Simulation summary

## bismuthinite (Bi2S3) (space group Pnma), +1.5% biaxial strain in the (100) plane
PET-OMAD-S+D3(BJ) (machine-learned potential) results
cell volume per atom: 23.3 Å³ per atom
observed: unstrained Bi2S3 (Pnma): volume = 25.36 Å³/atom (diffraction)

## Fe2 Si2 U1 (space group I4/mmm)
DFT (PBEsol) results
stiffness matrix element C13: 116.5 GPa
stiffness matrix element C33: 336.8 GPa
stiffness matrix element C44: 113.8 GPa
largest local magnetic moment (spin contribution): 0.418 Bohr magnetons
VRH Poisson's ratio: 0.310

## Ag1 La1 O8 S1 Se1 (space group P3m1), ε_biax = +1.2% in the (0001) plane
HSEsol results
calculated band-gap energy: 4.74 eV

## Fe1 Mn1 (space group Cmme)
WC results
magnetic moment: 1.39 μB per atom

## Nb7 Ni1 (space group R-3m), uniaxial [11-20] strain of -1%
r2SCAN meta-GGA results
DOS within ~0.4 eV of EF: 0.950 states/eV per atom
strain-induced change in total energy: 0.651 meV atom⁻¹
applied uniaxial stress (σ > 0 for tension): -1.248 GPa

## As1 In1 Mg1 Sn1 (space group P4mm)
SevenNet-l3i5 (machine-learned potential) results
cell volume per atom: 26.3 Å³ per atom

## Al3 Ge2 O14 Sr3 Ta1 (space group P321)
HSE06 hybrid DFT results
calculated minimum direct band gap: 5.957 eV

## Mo3Ni5 (space group Pmm2)
PET-OMat-S (machine-learned potential) results
bulk modulus B0: 215 GPa

## NbCu3Al (space group Cmcm), -0.75% uniaxial strain along [001]
r2SCAN meta-GGA results
maximum first-shell bond length around niobium: 3.282 Å
mean transverse strain ε_trans: 0.323 %

## Mn2 O6 Sn1 Zn1 (space group R3), (0001)-layered antiferromagnetic order
LC-ωPBE results
remark: doubtful: it includes the strain energy of another functional's geometry
E − EFM (FM-initialized reference): -120.5 meV per Mn atom

## Bi1 O2 Sb1 Se1 (space group Cmmm), ε_biax = -2.25% in the (001) plane
mBJ results
calculated band-gap energy: 0.17 eV

## Co1 Pu2 (space group P-62m), ε_biax = +2.4% in the (0001) plane
DFT (PBEsol) results
cell volume per atom: 19.3 Å³ per atom

## Ba2 Fe1 Ge3 Ir4 (space group P-4m2)
r2SCAN meta-GGA results
enthalpy of formation: -0.48 eV atom⁻¹

## HfTi3Co2Au2 (space group Cm), at 15 GPa
HSE06 hybrid DFT results
calculated band-gap energy: 0.00 eV

## In3 Pd2 Pt1 Ti3 (space group P-62m)
v2-sregTM results
magnetic moment: 0.20 μB per atom

## RbKH2S2O6 (space group P1)
r2SCAN meta-GGA results
remark: doubtful
directional harmonic mean hole mass ⟨1/mh*⟩⁻¹: 4.438 m_0

## Sn1 Sr2 Te3 (space group P-3m1)
r2SCAN50 results
cell volume per atom: 35.6 Å³ per atom

## SnZn2F6 (space group P-62m)
DFT-LDA results
electron effective mass: 0.48 m_0

## MoCu2 (space group I4/mmm)
MS2 results
cell volume per atom: 12.6 Å³ per atom

## Cd1 Mg1 Mn2 Te4 (space group R3m)
DFT (PBEsol) results
remark: not the ground state
lowest zone-centre optic mode frequency (negative when imaginary): 23.57 cm^-1

## Al6 Mn1 Pb2 (space group P-62m)
HSE06 hybrid DFT results
remark: doubtful
enthalpy of formation: 0.22 eV atom⁻¹

## SnPbMg2Se2Te2 (space group P3m1), -2% biaxial strain in the (0001) plane
r2SCAN meta-GGA results
electron effective mass: 0.44 m_0

## Cd2 Cu1 Sc1 Te4 (space group I-42m)
DFT (PBEsol) results
lowest zone-centre optic mode frequency (negative when imaginary): 39.21 cm^-1
mean electronic dielectric constant ε∞: 9.579
static refractive index n(0) averaged over directions: 3.095

## Al2 Co1 Mn1 Pd2 Ti2 (space group P-4m2)
PET-OMat-S (machine-learned potential) results
cell volume per atom: 13.8 Å³ per atom